DFT results

DFT (r2SCAN) predicts that AgYSr2S4 in P2/m (constrained to the Sr2YAgSe4 lattice) has a lowest optical phonon at the zone centre (negative if imaginary) of -44.24 cm⁻¹, a mean electronic relative permittivity of 5.137 and a long-wavelength refractive index (mean over directions) of 2.267.
hybrid DFT (HSE06) predicts that AlB2As2Sb in Imm2 (constrained to the GaB2As2Sb lattice) has a density of states within about 0.2 eV of the Fermi level of 0.032 states/eV per atom.
DFT (r2SCAN) predicts that Zn3AuCa2 in R-3m has a resistivity from phonons at 300 K (in the basal plane) of 15.20 μΩ cm, a resistivity from phonons at 300 K (along c) of 15.77 μΩ cm, an electron-phonon coupling constant λ of 0.456 and an electrons' mean free path at 300 K of 8.081 nm.
PET-MAD-S 1.6 (machine-learned potential) gives MoZr3 in Immm a volume of 21.2 Å³/atom.
hybrid DFT (HSE06) gives CuGaSnTe4 in I-4 (on the lattice of CuAlSnTe4) a computed band gap of 0.96 eV.
DFT-PBEsol predicts that TiSi2C3 in P3m1 (remark: doubtful) has a mean electronic relative permittivity of 11.48, a mean lattice thermal conductivity at 300 K of 124.1 W/(m K), a lattice thermal conductivity across the c axis at 300 K of 155.6 W/(m K), a lattice thermal conductivity along the c axis at 300 K of 61.07 W/(m K), a mean lattice thermal conductivity at 300 K with a single isotope of each element of 140.5 W/(m K) and a long-wavelength refractive index (mean over directions) of 3.389.
hybrid DFT (HSE06) predicts that AlSc3N4 in I4/mmm has a density of 4.253 g/cm³, a mean distance to the nearest neighbour of 2.147 Å, a lattice constant a of 4.420 Å, a lattice constant c of 8.710 Å and a mean distance from the Al site to its 6 nearest neighbours of 2.168 Å.
hybrid DFT (HSE06) gives AlN in Fm-3m a computed band gap of 6.07 eV. When AlN (hexagonal, P63mc) is measured, the band gap is 6.28 eV (0 K).
DFT (r2SCAN) predicts that Mo2N in R-3m (at p = 8 GPa) has a lowest optical phonon at the zone centre (negative if imaginary) of 135.8 cm⁻¹.
DFT (r2SCAN) predicts that Ni5Nb in F-43m (at p = 4 GPa) (remark: without LO-TO splitting) has a highest zone-center phonon of 467 cm-1.
DFT-PBEsol gives KZn2BSe3Cl2 in R32 a lowest optical phonon at the zone centre (negative if imaginary) of -42.41 cm⁻¹, a mean electronic relative permittivity of 4.564, a long-wavelength refractive index (mean over directions) of 2.136 and a birefringence (extraordinary less ordinary index) of -0.389.
DFT (LDA) predicts that In4GaP5 in I-4 (-4.5% uniaxial strain along [100]) has a volume of 23.4 Å³/atom.
hybrid DFT (HSE06) gives SnBi12O20 in I23 an electron effective mass of 0.62 m_e.
AM05 predicts that BaCu2HfS4 in I222 (+2.4% uniaxial strain along [100]) has a volume of 23.2 Å³/atom.
SevenNet-l3i5+D3(BJ) (machine-learned potential) predicts that SrHfSi2O7 in Cmcm has a volume of 13.0 Å³/atom.
hybrid DFT (HSE06) gives pyrite-type SiO2 (at p = 3 GPa) a computed smallest direct gap of 6.788 eV. In the lab, SiO2 (P42/mnm) at ambient pressure shows an optical gap of 8.75 eV (single crystal, 290 K, optical absorption threshold).
DFT (r2SCAN) gives ZnCaOS in P63mc (uniaxial strain ∥ [11-20]: +0.75%) a static dielectric constant of 10.4.
DFT (r2SCAN) gives Ca3MoO6 in R-3 a volume of 13.8 Å³/atom.
PET-MAD-S 1.6 (machine-learned potential) gives CdBe3Se2Te2 in R3m a lowest optical phonon at the zone centre (negative if imaginary) of 40.16 cm⁻¹.
PET-OMAD-S (machine-learned potential) gives InPbSnI7 in Cm a bulk modulus of 14 GPa.
r2SCAN-L predicts that Pb3CGe2 in I-4m2 has a formation energy of 0.72 eV/atom.
vdW-DF-cx predicts that PtAuAl2 in Fm-3m has a density of states within about 0.2 eV of the Fermi level of 0.262 states/eV per atom and a mean Fermi velocity of 11.16 10⁵ m/s.
r2SCAN+rVV10 gives Rh3Sb in I4/mmm a volume of 15.0 Å³/atom.
DFT (r2SCAN) gives Ta4CN in C2/m a volume of 13.6 Å³/atom.
WC predicts that NbO in Pm-3m has a density of states within about 0.2 eV of the Fermi level of 0.380 states/eV per atom.
r2SCAN+rVV10 gives Sn2GeSiO8 in C2/m a formation energy of -2.13 eV/atom.
DFT-PBEsol predicts that Ga3PtY2 in Cm has a resistivity at 300 K of 45.2 μΩ cm.
DFT (r2SCAN) gives Mn5S4Se in Cm (constrained to the Cd5S4Se lattice) a magnetic moment of 2.50 μB/atom.
DFT-PBEsol predicts that MgBa2 in I4/mmm (constrained to the Ba2Al lattice) has a mean distance to the nearest neighbour of 3.565 Å and a mean distance from the Mg site to its 8 nearest neighbours of 3.565 Å.
GFN1-xTB (tight binding) gives Ge3Si7 in Imm2 (uniaxial strain ∥ [010]: +1%) a computed band gap of 0.36 eV. As measured, Si0.7Ge0.3 (alloy, amorphous) has an optical gap of 1.55 eV (film, hydrogenated (a-Si1-xGex:H), glow discharge).
rVV10+SOC gives AlAu2Pt in I4/mcm (remark: doubtful: it includes the strain energy of another functional's geometry) a formation energy of -0.30 eV/atom.
r2SCAN+D4 gives GaZnMgAgS4 in I-4 an electron effective mass of 0.22 m_e.